Calculated properties

When D023-ZrGa3 is calculated with DFT (PBE), the shear modulus G is 66 GPa and the Young's modulus E is 161 GPa.

When CsMgH3 in R-3m is calculated with G0W0@r2SCAN, the G0W0-corrected r2SCAN minimum direct band gap is 5.71 eV and the minimum direct gap minus fundamental gap from G0W0 on top of r2SCAN is 0.57 eV.

We ran r2SCANh on Cu3PS4 in P-43m and found that its mean atomic volume is 17.2 Å³/atom. Experimentally, Cu3PS4 (Pmn21) has a volume of 17.52 Å³/atom (diffraction).

We ran DFT (PBE) on Al(SO4)(OH) in C2/c and found that its calculated density is 2.82 g/cm^3, its decomposition energy (negative if stable) is -9 meV/atom and its atomization energy per atom is 4.85 eV per atom.